formula & symmetry & case & functional & remark & result & expt. \\
\hline
Cd3SeTe2 & P3m1 & +2% uniaxial strain along [0001], other dimensions held & HSE06@PBE & - & calculated band gap 0.83 eV & - \\
Fe$_{2}$CoNi intermetallic & P4mm & +1.5% [100] uniaxial strain & MACE-MPA-0 (machine-learned potential) & - & energy relative to the unstrained cell 0.925 meV/atom; uniaxial stress, positive in tension 1.492 GPa & - \\
Fe6Co5Ni & Cmmm & -1% biaxial strain in the (001) plane & CHGNet 0.3.0 (machine-learned potential) & doubtful: it relaxed to a cell whose proportions differ from the given one's by over 8% & energy relative to the unstrained cell 0.790 meV/atom; mean in-plane stress, positive in tension -0.893 GPa & - \\
tin germanide Sn$_{2}$Ge$_{3}$ & Cm & biaxially strained by +2.25% in the (001) plane & r²SCAN & - & volume 28.3 Å³/atom & - \\
tantala (Ta$_{2}$O$_{5}$) & Pmm2 & - & LDA & - & calculated band gap 1.86 eV & Ta2O5 (phase not stated): band gap = 3.9 eV \\
AgZn intermetallic & Pm$\bar{3}$m & with the lattice vectors of HfZn & PET-OMat-S (machine-learned potential) & - & shear modulus (Hill average) 12.06 GPa; Young's modulus (Hill average) 33.32 GPa; elastic constant C11 49.25 GPa; elastic constant C12 45.93 GPa; elastic constant C44 32.65 GPa; Poisson's ratio (Hill average) 0.382 & unstrained AgZn (Pm-3m): C11 = 101.9 GPa (ultrasonic pulse-echo data of Matsuo 1980), C44 = 54.8 GPa (ultrasonic pulse-echo data of Matsuo 1980) \\
iron nickel oxide FeNi$_{2}$O$_{4}$ & Fd$\bar{3}$m & - & r²SCAN & - & net magnetic moment 0.29 μB/atom & - \\
NbTiN2 & P3m1 & - & GGA-PBEsol & - & formation energy -1.15 eV/atom & - \\
tin platinum telluride SnPtTe$_{4}$ & - & two-dimensional crystal, isotropic in-plane strain of +1.2% & GGA-PBEsol & - & electron affinity 4.84 eV & - \\
zinc-blende AlAs & F-43m & - & r²SCAN & - & formation energy -0.63 eV/atom & formation enthalpy = -116.3 kJ/mol (298.15 K) \\
rock-salt barium monoxide & Fm$\bar{3}$m & under 1 GPa pressure & GW (G0W0 from PBE) & - & calculated smallest direct gap 3.249 eV & BaO (NaCl type, Fm-3m) at ambient pressure: smallest direct gap = 3.98 eV (single crystal, 2 K, direct gap at X point) \\
hafnium tungsten oxide HfWO$_{4}$ & Pc & biaxially strained by +1% in the (001) plane & GGA-PBE & - & longest distance from W to its first shell of neighbours 2.183 Å; strain normal to the (001) plane -0.989 % & - \\
titanium tantalum carbide TiTaC$_{2}$ & Pmmn & - & r²SCAN & without LO-TO splitting & highest zone-center phonon frequency 672 cm-1 & - \\
SnGeSi4N8 & Pm & - & PBE+D3 & doubtful: it includes the strain energy of another functional's geometry & formation energy -0.75 eV/atom & - \\
diphosphorus trioxide (P$_{2}$O$_{3}$) & Fd$\bar{3}$m & - & rev-vdW-DF2 & - & calculated band gap 4.10 eV & - \\
Ba$_{4}$Fe$_{2}$CuBi$_{8}$ intermetallic & I$\bar{4}$2m & - & GGA-PBE & - & largest spin moment on one atom 2.730 μB & - \\
potassium aluminum hafnium oxide KAlHf$_{2}$O$_{6}$ & Fm$\bar{3}$m & - & MACE-MPA-0 (machine-learned potential) & - & volume 14.1 Å³/atom & - \\
awaruite (Ni$_{3}$Fe) & - & biaxially strained by +1% in the (001) plane & GGA-PBE & - & density of states within about 0.2 eV of the Fermi level 0.736 states/eV per atom; spin polarisation near the Fermi level -59.03 %; largest spin moment on one atom 2.952 μB; energy relative to the unstrained cell 1.579 meV/atom; mean in-plane stress, positive in tension 2.365 GPa & unstrained Ni3Fe (Cu3Au type, Pm-3m): ordered moment = 2.97 μB (for Fe, ordered, neutron diffraction) \\
WGeSi & Pm & biaxially strained by +1% in the (001) plane & GGA-PBE & - & longest distance from Ge to its first shell of neighbours 2.766 Å; strain normal to the (001) plane -0.346 % & - \\
titanium chromium nitride TiCrN$_{2}$ & P$\bar{6}$m2 & under 4 GPa pressure & r²SCAN & - & lattice constant a 2.846 Å; lattice constant c 5.031 Å; density 6.016 g/cm³; mean distance to the nearest neighbour 2.057 Å; mean distance from the Cr site to its 6 nearest neighbours 2.044 Å & - \\
gallium aluminum arsenide Ga$_{3}$Al$_{4}$As$_{7}$ & R3m & R3m ordered phase, 29% dissimilar pairs & GFN1-xTB (tight binding) & - & volume 22.6 Å³/atom & - \\
rhombohedral antimony & - & (0001) plane strained biaxially by +2%, remaining dimensions unchanged & GGA-PBEsol & - & energy relative to the unstrained cell 9.319 meV/atom; mean in-plane stress, positive in tension 2.420 GPa & - \\
MoCo$_{2}$ intermetallic & Fd$\bar{3}$m & - & GGA-PBEsol & - & bulk modulus 271 GPa & - \\
Zr2TiGeO8 & Cm & - & r²SCAN & doubtful & hole mass (harmonic mean over directions) 3.152 m_e & - \\